DFT results

r2SCAN+rVV10 gives La4SiO2 (Cmcm) a formation energy per atom of -2.0 eV atom⁻¹.

DFT (r2SCAN) predicts that K2CeCu2S4 (C2/m) has a formation energy per atom of -1.4 eV atom⁻¹.

DFT (r2SCAN) predicts that CaP (P-62m) has a formation energy per atom of -1.3 eV atom⁻¹.

DFT (r2SCAN) predicts that Li4Ca2MgSi2N6 (C2/m) has a formation energy per atom of -1.1 eV atom⁻¹.

hybrid DFT (HSE06) gives La3SbO3 (C2/m) a formation energy per atom of -3.0 eV atom⁻¹.

DFT (r2SCAN) gives ReSi (P213) a formation energy per atom of -0.3 eV atom⁻¹. When ReSi (P213) is measured, the formation enthalpy is -10.2 kcal/mol (cubic).

DFT (r2SCAN) predicts that V2Ga5 (P4/mbm) has a formation energy per atom of -0.3 eV atom⁻¹. In experiments on it, the formation enthalpy is -116 kJ/mol (powder, 298 K, direct synthesis calorimetry).

r2SCAN+rVV10 gives Cs2Cd3Te4 (Ibam) a formation energy per atom of -0.9 eV atom⁻¹.

DFT (r2SCAN) predicts that Cs3Tl(SO4)2 (P-3m1) has a formation energy per atom of -1.9 eV atom⁻¹.

rev-vdW-DF2 predicts that KAuS (Cmcm) has a formation energy per atom of -0.8 eV atom⁻¹.

HSE06+D3 predicts that Ba2SeO5 (I4mm) has a formation energy per atom of -2.0 eV atom⁻¹.

DFT (r2SCAN) predicts that NiBe2 (Fddd) has a formation energy per atom of -0.3 eV atom⁻¹.

r2SCAN+U predicts that Mg2MnWO6 (R3) has a formation energy per atom of -2.6 eV atom⁻¹.

DFT (r2SCAN) gives ScTi2N2 (C2/m) a formation energy per atom of -1.7 eV atom⁻¹.

DFT (r2SCAN) gives W3Al8 (C2/m) (no spin) a formation energy per atom of -0.1 eV atom⁻¹.

DFT-PBEsol predicts that ScTi3N4 (R-3m) has a formation energy per atom of -2.0 eV atom⁻¹.

DFT (r2SCAN) gives Ge3Si (P-4m2) a formation energy per atom of 0.0 eV atom⁻¹.

DFT (r2SCAN) gives Li4VO4F (P21) a formation energy per atom of -2.7 eV atom⁻¹.

hybrid DFT (HSE06) gives Sr4Zr3TiO12 (P4/mmm) a formation energy per atom of -3.3 eV atom⁻¹.

DFT (r2SCAN) gives Mg2CdZn2S5 (Cmc21) a formation energy per atom of -1.2 eV atom⁻¹.

r2SCAN+rVV10 gives Ca2In2S5 (P-3m1) a formation energy per atom of -1.5 eV atom⁻¹.

B3LYP gives MgBeSn2As4 (I-4) a formation energy per atom of -0.3 eV atom⁻¹.

DFT (r2SCAN) gives CsCl-type YAu a formation energy per atom of -0.9 eV atom⁻¹.

DFT (r2SCAN) gives Li3Cd (I4/mmm) a formation energy per atom of -0.2 eV atom⁻¹.